DFT results

Crystal  Symmetry  Case  Method  Remark  Result  measured
LaTi2Al20  Fd-3m  -  B3LYP  -  net moment 0.00 μB per atom  -
NaIn(TeO3)2  Pbca  -  r2SCAN+D4  -  calculated band gap 3.55 eV  -
manganese phosphorus trisulfide  C2/m  after r2SCAN+rVV10 structural relaxation  r2SCAN0  -  calculated least direct gap 4.07 eV  band gap = 3.0 eV
copper zinc germanium selenide  I-4  -  r2SCAN-L  -  volume 22.1 Å³ per atom  Cu2ZnGeSe4 (I-42m): volume = 21.73 Å³/atom (diffraction)
orthorhombic iodine  Cmce  -  r2SCAN-L  -  lattice constant a 7.687 Å; lattice constant b 4.658 Å; lattice constant c 9.871 Å  a = 4.78, c = 9.77 Å (on the paper's own axes)
titanium beryllide  I4/mmm  -  BLYP  -  lattice constant a 7.335 Å; lattice constant c 4.166 Å  a = 7.376, c = 4.2 Å (powder, 303 K, X-ray diffraction)
B1 lanthanum antimonide  -  -  BLYP  -  volume 37.2 Å³ per atom  volume = 34.17 Å³/atom (diffraction)
defect chalcopyrite mercury thiogallate  I-4  -  BLYP  -  calculated band gap 1.27 eV  band gap = 2.84 eV (single crystal, photoelectric measurements)
TbPO4  I41/amd  -  revPBE  without LO-TO splitting  top optical phonon 993 cm⁻¹  highest zone-centre phonon = 1048 cm⁻¹ (295 K, micro-Raman)
rock-salt LaP  Fm-3m  -  rev-vdW-DF2  -  lattice constant a 6.021 Å  a = 6.01 Å (rock-salt)
TiAl3-type VPt3  -  -  rVV10  -  volume 15.4 Å³ per atom  volume = 14.36 Å³/atom (diffraction)
tantalum tetrachloride  C2/m  -  r2SCAN  -  volume 26.2 Å³ per atom  volume = 24.57 Å³/atom (diffraction)
ruthenium dioxide  P4_2/mnm  -  optB86b-vdW  the same as without the splitting, since it is a metal in optB86b-vdW  highest phonon at Γ with LO-TO splitting 704 cm⁻¹  -
spinel tin nitride  -  -  vdW-DF-cx  -  calculated band gap 0.44 eV  band gap = 1.6 eV (powder, soft X-ray absorption and emission spectroscopy)
PbCu2O2  C2/c  -  B3LYP  -  volume 16.7 Å³ per atom  volume = 15.08 Å³/atom (diffraction)
ilmenite nickel titanate  -  structure from r2SCAN with a Hubbard U correction  r2SCAN+U with independent particles and HSE06's gap, at 589 nm  -  refractive index 2.32; birefringence 0.137  -